First-principles data

[r²SCAN] orthorhombic Hg₂BeSeTe₂ (Imm2, no. 44) (remark: doubtful): hole effective mass (harmonic mean over directions) = 0.108 m0
[r2SCAN+D3(BJ)+SOC] SrHgIn3 (I4mm): heat of formation = -0.48 eV per atom
[r²SCAN] hexagonal SrSi₄O₉ (P-6c2, no. 188), fixed BaSi₄O₉ cell: ⟨dNN⟩ = 1.711 Å, average nearest-neighbor distance at the 6-coordinate Sr site = 2.735 Å
[DD-RSH-CAM] monoclinic C₄H₃As₃ (Pc, no. 7) (remark: doubtful: the step to a band edge, which was taken from another method's bands, may not hold here): calculated band-gap energy = 3.58 eV
[PBEsol] monoclinic Nb₂CdO₆ (C2/m, no. 12), -3.6% biaxial strain parallel to (001): energy at which optical absorption first reaches 10 per micrometre = 4.186 eV, R at 589 nm = 15.69 %, optical constant n at 589 nm = 2.312, Im(ñ) at 589 nm = 0.000, optical constant n at 193 nm = 1.971, Im(ñ) at 193 nm = 1.356
[r2SCAN+D3(BJ)-ATM+SOC] K3Tl3H4F2 (C2): atomic volume = 20.9 A^3/atom
[PBEsol] GaB5P6 (P3m1), +3% biaxial strain in the (10-10) plane: DOS within ~0.4 eV of EF = 0.106 states/eV per atom, strain energy per atom = 23.64 meV atom⁻¹, average in-plane stress (σxx + σyy)/2 (tensile > 0) = 9.779 GPa
[PBEsol] rhombohedral PdSrBr₆ (R-3, no. 148) (remark: doubtful: two programs disagree under PBEsol): hole effective mass (harmonic mean over directions) = 3.473 m0, polycrystalline Poisson's ratio ν (Hill average) = 0.366, longitudinal sound velocity vl (polycrystalline) = 2.789 km/s
[BLYP] orthorhombic Ca₃BaS₄ (Cmmm, no. 65): heat of formation = -2.40 eV per atom
[r²SCAN] tetragonal Cr₂YSi₂ (I4/mmm, no. 139), -1% biaxial strain parallel to (001): net magnetization = 0.00 μB/atom
[r²SCAN] tetragonal Pb₈S₃Se₄Te (P4/mmm, no. 123): CBM effective mass = 0.17 m0
[r²SCAN] tetragonal Ga₃Ag₄MgSr₂ (P-4m2, no. 115): heat of formation = -0.31 eV per atom
[MACE-MPA-0 (machine-learned potential)] rhombohedral GaTi₂N (R-3m, no. 166): B0 = 146 GPa; vs observed: GaTi2N (P63/mmc): bulk modulus = 189 GPa (powder, synchrotron XRD in a diamond anvil cell to 50 GPa)
[GW (G0W0@PBE)] orthorhombic SrCl₂ (Pnnm, no. 58): calculated band-gap energy = 8.00 eV; vs observed: SrCl2 (Fm-3m): band gap = 7.5 eV
[rev-vdW-DF2] rhombohedral CdSe (R-3m, no. 166): atomic volume = 27.4 A^3/atom; vs observed: CdSe (P63mc): volume = 28.05 Å³/atom (diffraction)
[HSE06] orthorhombic WUB₄ (Cmmm, no. 65), +2% biaxial strain parallel to (001) (remark: doubtful): net magnetization = 0.30 μB/atom
[MACE-MPA-0 (machine-learned potential)] orthorhombic Ru₃AgNiRh (Amm2, no. 38): atomic volume = 14.4 A^3/atom
[PBEsol] cubic TaBaO₃ (Pm-3m, no. 221): DOS within ~0.2 eV of EF = 0.229 states/eV per atom, GH = 99.92 GPa, Young's modulus E in the Hill approximation = 256.3 GPa, stiffness matrix element C11 = 388.3 GPa, stiffness matrix element C12 = 100.2 GPa, stiffness matrix element C44 = 77.93 GPa
[SevenNet-0 (machine-learned potential)] GaAl3P4 (P-43m): atomic volume = 20.9 A^3/atom
[r²SCAN] tetragonal Ru₃V₅ (P4/mmm, no. 123), +1.5% biaxial strain parallel to (001): atomic volume = 13.5 A^3/atom
[MGGAC] tetragonal Os₂PuGe₂ (I4/mmm, no. 139): calculated band-gap energy = 0.00 eV
[mBEEF] CoPtAl2 (P21): net magnetization = 0.26 μB/atom
[M06] Ca2SiO4 (P21/m): calculated band-gap energy = 7.10 eV
[SevenNet-0 (machine-learned potential)] hexagonal HgPb₅S₄Se₂ (P-6m2, no. 187) (remark: without LO-TO splitting): maximum zone-center phonon frequency (no LO-TO splitting) = 243 cm^-1
[PBEsol] Mg3Pt2In2 (R-3m): heat of formation = -0.57 eV per atom
[SevenNet-0 (machine-learned potential)] Y2AuPd3 (P4mm): lowest Γ-point phonon frequency excluding acoustic modes (imaginary reported as negative) = 46.59 cm^-1
[PBEsol] Mo6CoMn2Ni3 (P4mm): heat of formation = 0.07 eV per atom
[HSE06@PBE] rhombohedral InGaO₃ (R3m, no. 160): calculated band-gap energy = 1.88 eV; vs observed: InGaO3 (β-Ga2O3 type, C2/m): band gap = 3.3 eV (approximate)
[PBEsol] rhombohedral Sn₂Fe₃ (R-3m, no. 166), P = 1.5 GPa: volume strain εV = -1.247 %
[PBEsol+DMFT] trigonal TiMgInCl₆ (P312, no. 149): calculated band-gap energy = 0.80 eV
[PET-OMat-S (machine-learned potential)] monoclinic Ni₁₀Pd₄CoFe (C2/m, no. 12), uniaxially strained by +0.5% along [010]: atomic volume = 12.2 A^3/atom
[HSE06] orthorhombic MoTi₃Si₄ (Pmmm, no. 47), +1.5% biaxial strain parallel to (001): DOS within ~0.2 eV of EF = 0.308 states/eV per atom